Calculated properties

LDA run on 2H-SnS₂, -1.6% biaxial strain in the (0001) plane finished: calculated smallest direct gap = 1.767 eV; vs measured: unstrained SnS2 (P-3m1): smallest direct gap 2.88 eV (optical measurement)
PBE run on cubic ZnTe (space group F-43m, No. 216), +3% uniaxial strain along [110], other dimensions held (remark: doubtful) finished: mean electronic relative permittivity = 9.358; vs measured: unstrained ZnTe (zincblende, F-43m): electronic permittivity 7.3